Task: estimate the HSE result for Sr4PbS5 (I4/mmm, tetragonal).
Answer: calculated energy band gap 1.99 eV

Task: estimate the DD-r²SCANH result for ordered Ga0.2Al0.8N (I4/m, tetragonal) (uniaxial strain ε = +0.5% along [001]).
Answer: calculated energy band gap 5.44 eV

Q: What does HSE give for Ba2ZnSeO6 (Fm-3m, cubic) (biaxially strained by +1.2% in the (001) plane)?
A: The calculated energy band gap is 1.39 eV.

Q: What does GGA-PBEsol give for MgSc2Zr (P4/mmm, tetragonal)?
A: The calculated energy band gap is 0.00 eV.

Task: estimate the HSE result for MgLu2TiO6 (R-3).
Answer: calculated energy band gap 5.09 eV

Task: estimate the r²SCAN result for TiWCrC3 (P3m1, trigonal).
Answer: calculated energy band gap 0.00 eV

Q: What does B1WC give for In5GaSe3S3 (P3m1)?
A: The calculated energy band gap is 1.39 eV.

Q: What does DD-r²SCANH give for Hf4Au4InGa3 (P-43m) (at 2 GPa)?
A: The calculated energy band gap is 0.84 eV.

Q: What does DD-RSH-CAM give for BiScO2S (P4mm, tetragonal)?
A: The calculated energy band gap is 2.86 eV.

Q: What does SG4 give for BaZrO3 (R-3c)?
A: The calculated energy band gap is 3.28 eV.
As measured, BaZrO3 (cubic perovskite, Pm-3m) has a band gap of 5.3 eV.

Task: estimate the GGA-PBEsol result for Li3N (Pm-3m, cubic) (uniaxial strain ε = +3% along [001]).
Answer: calculated energy band gap 0.77 eV
As measured, unstrained Li3N (hexagonal alpha-Li3N, P6/mmm) has a band gap of 2.18 eV (single crystal, optical measurement).

Q: What does HISS give for Hf2CuGa (Amm2)?
A: The calculated energy band gap is 0.00 eV.

Task: estimate the TM result for HfPdCuSn (F-43m).
Answer: calculated energy band gap 0.00 eV

Q: What does r²SCAN give for TiNbGeC (P-3m1, trigonal)?
A: The calculated energy band gap is 0.00 eV.

Task: estimate the r²SCAN result for ordered PtGeTe0.25S0.75 (R3, rhombohedral).
Answer: calculated energy band gap 0.70 eV

Task: estimate the r²SCAN result for RuTiAl (I4mm, tetragonal) ([110]–[001] shear strain: +4.5%).
Answer: calculated energy band gap 0.00 eV